Computed values

[r²SCAN] Nb4Fe3Ge [Im-3m] (remark: the magnetic order is undecided): highest magnetic moment on any atom = 2.40 Bohr magnetons, spontaneous magnetization = 0.00 T, magnitude of the spin polarisation P at the Fermi energy = 0.00 %, E(lowest non-FM order) − E(FM) = -2 meV per magnetic atom
[r²SCAN] BaSr2MnPHF4 [R3m]: highest magnetic moment on any atom = 3.36 Bohr magnetons, spontaneous magnetization = 0.00 T, E(lowest non-FM order) − E(FM) = -155 meV per magnetic atom
[r²SCAN] V2ZnSn2 [Cmce]: highest magnetic moment on any atom = 1.64 Bohr magnetons, spontaneous magnetization = 0.00 T, magnitude of the spin polarisation P at the Fermi energy = 0.00 %
[r²SCAN] FeMo2O4 [Ima2]: highest magnetic moment on any atom = 3.22 Bohr magnetons, spontaneous magnetization = 0.00 T, E(lowest non-FM order) − E(FM) = -482 meV per magnetic atom
[r²SCAN] Cr2Ge [C2/m]: highest magnetic moment on any atom = 3.25 Bohr magnetons, spontaneous magnetization = 0.02 T, magnitude of the spin polarisation P at the Fermi energy = 45 %
[r²SCAN] B2 FeRh: highest magnetic moment on any atom = 3.43 Bohr magnetons, spontaneous magnetization = 1.92 T, magnitude of the spin polarisation P at the Fermi energy = 82 %, E(lowest non-FM order) − E(FM) = 56 meV per magnetic atom [measured: ordered moment = 3 μB (CsCl structure, for Fe, neutron scattering), saturation moment per atom = 1.85 μB (CsCl-type, polycrystal, 52.0 at.% Rh; high-temperature ferromagnetic phase, extrapolated to 0 K, magnetization)]
[r²SCAN+U] FePtInO5 [P1]: highest magnetic moment on any atom = 3.99 Bohr magnetons, E(lowest non-FM order) − E(FM) = -124 meV per magnetic atom
[r²SCAN] paramontroseite VO2: highest magnetic moment on any atom = 0.85 Bohr magnetons, spontaneous magnetization = 0.37 T, magnitude of the spin polarisation P at the Fermi energy = 100 %, E(lowest non-FM order) − E(FM) = 14 meV per magnetic atom
[r²SCAN] Th2Fe2In [Cmmm]: highest magnetic moment on any atom = 2.44 Bohr magnetons, spontaneous magnetization = 0.00 T, magnitude of the spin polarisation P at the Fermi energy = 0.00 %, E(lowest non-FM order) − E(FM) = -14 meV per magnetic atom
[r²SCAN] Mn2FeCo [P4mm]: highest magnetic moment on any atom = 3.41 Bohr magnetons, spontaneous magnetization = 0.65 T, magnitude of the spin polarisation P at the Fermi energy = 34 %
[r²SCAN] Cr3BO6 [Pnma] (remark: the magnetic order is undecided): highest magnetic moment on any atom = 2.31 Bohr magnetons, spontaneous magnetization = 0.00 T, E(lowest non-FM order) − E(FM) = -36 meV per magnetic atom
[r²SCAN] FeNiB [Pnma]: highest magnetic moment on any atom = 2.64 Bohr magnetons, spontaneous magnetization = 1.20 T, magnitude of the spin polarisation P at the Fermi energy = 45 %, E(lowest non-FM order) − E(FM) = 120.9 meV per magnetic atom
[r²SCAN+U+rVV10] CoMoF7 [Imma]: highest magnetic moment on any atom = 2.58 Bohr magnetons, spontaneous magnetization = 0.00 T, E(lowest non-FM order) − E(FM) = -10 meV per magnetic atom
[r²SCAN] PrCoIn2 [Cmmm] (remark: 4f moments left out): highest magnetic moment on any atom = 1.60 Bohr magnetons, spontaneous magnetization = 0.00 T, magnitude of the spin polarisation P at the Fermi energy = 0.00 %, E(lowest non-FM order) − E(FM) = -35 meV per magnetic atom
[r²SCAN] Li25PdTe13 [Pmmm]: highest magnetic moment on any atom = 0.47 Bohr magnetons, spontaneous magnetization = 0.00 T, E(lowest non-FM order) − E(FM) = -1 meV per magnetic atom
[r²SCAN+U] CuNiCoFeO4 [Cm]: highest magnetic moment on any atom = 3.87 Bohr magnetons, spontaneous magnetization = 0.00 T, E(lowest non-FM order) − E(FM) = -69 meV per magnetic atom
[r²SCAN] CrMn2Pd [P4/mmm]: highest magnetic moment on any atom = 3.90 Bohr magnetons, spontaneous magnetization = 0.00 T, magnitude of the spin polarisation P at the Fermi energy = 0.00 %
[r²SCAN+rVV10] LaSbTe3 [P4/nmm]: highest magnetic moment on any atom = 0.43 Bohr magnetons, spontaneous magnetization = 0.00 T, magnitude of the spin polarisation P at the Fermi energy = 0.00 %, E(lowest non-FM order) − E(FM) = -9 meV per magnetic atom
[r²SCAN] WCrTc2 [Fm-3m]: highest magnetic moment on any atom = 2.40 Bohr magnetons, spontaneous magnetization = 0.00 T, magnitude of the spin polarisation P at the Fermi energy = 0.00 %, E(lowest non-FM order) − E(FM) = -37 meV per magnetic atom
[r²SCAN+U] Cu3VO5 [P-1] (remark: the magnetic order is undecided): highest magnetic moment on any atom = 0.57 Bohr magnetons, spontaneous magnetization = 0.00 T, magnitude of the spin polarisation P at the Fermi energy = 0.00 %, E(lowest non-FM order) − E(FM) = -2 meV per magnetic atom
[r²SCAN] FeB7 [Imm2]: highest magnetic moment on any atom = 2.85 Bohr magnetons, spontaneous magnetization = 0.00 T, magnitude of the spin polarisation P at the Fermi energy = 0.00 %, E(lowest non-FM order) − E(FM) = -139 meV per magnetic atom
[r²SCAN] MgTi2Au [Pmmm]: highest magnetic moment on any atom = 0.50 Bohr magnetons, spontaneous magnetization = 0.00 T, magnitude of the spin polarisation P at the Fermi energy = 0.00 %, E(lowest non-FM order) − E(FM) = -6 meV per magnetic atom
[r²SCAN] Co2In2Si3 [P-3m1] (remark: the magnetic order is undecided): highest magnetic moment on any atom = 0.89 Bohr magnetons, spontaneous magnetization = 0.04 T, magnitude of the spin polarisation P at the Fermi energy = 4 %, E(lowest non-FM order) − E(FM) = 0.0 meV per magnetic atom
[r²SCAN] Zr2WCrB2N2 [Amm2]: highest magnetic moment on any atom = 0.83 Bohr magnetons, spontaneous magnetization = 0.00 T, magnitude of the spin polarisation P at the Fermi energy = 0.00 %, E(lowest non-FM order) − E(FM) = -12 meV per magnetic atom
[r²SCAN+rVV10] CsEuScF7 [Cmcm] (remark: the magnetic order is undecided): highest magnetic moment on any atom = 5.88 Bohr magnetons, spontaneous magnetization = 0.42 T
[r²SCAN+rVV10] ScCoNi3As4 [R3m]: highest magnetic moment on any atom = 2.01 Bohr magnetons, magnitude of the spin polarisation P at the Fermi energy = 13 %
[r²SCAN] Mn2FeGa [P4/mmm]: highest magnetic moment on any atom = 3.46 Bohr magnetons, spontaneous magnetization = 0.00 T, magnitude of the spin polarisation P at the Fermi energy = 0.00 %, E(lowest non-FM order) − E(FM) = -21 meV per magnetic atom [measured: Mn2FeGa (tetragonal Heusler (D0_22-type), I4/mmm): saturation moment per atom = 0.1775 μB (5 K, magnetometry)]
[r²SCAN] HfCuAg2 [P4] (remark: the magnetic order is undecided): highest magnetic moment on any atom = 0.09 Bohr magnetons, spontaneous magnetization = 0.01 T, magnitude of the spin polarisation P at the Fermi energy = 5 %, E(lowest non-FM order) − E(FM) = 1 meV per magnetic atom
[r²SCAN+U] Mn3O2(SO4) [R3]: highest magnetic moment on any atom = 3.92 Bohr magnetons, spontaneous magnetization = 0.00 T, E(lowest non-FM order) − E(FM) = -92 meV per magnetic atom
[r²SCAN] Ti3C [P-3m1]: highest magnetic moment on any atom = 0.96 Bohr magnetons, spontaneous magnetization = 0.00 T, magnitude of the spin polarisation P at the Fermi energy = 0.00 %, E(lowest non-FM order) − E(FM) = -33.6 meV per magnetic atom
[r²SCAN+rVV10] CoNi2P [C2] (remark: the magnetic order is undecided): highest magnetic moment on any atom = 1.81 Bohr magnetons, spontaneous magnetization = 0.31 T, magnitude of the spin polarisation P at the Fermi energy = 14 %, E(lowest non-FM order) − E(FM) = 0.0 meV per magnetic atom
[r²SCAN] CaMn2GeN4 [Cmcm]: highest magnetic moment on any atom = 3.14 Bohr magnetons, spontaneous magnetization = 0.00 T, E(lowest non-FM order) − E(FM) = -85 meV per magnetic atom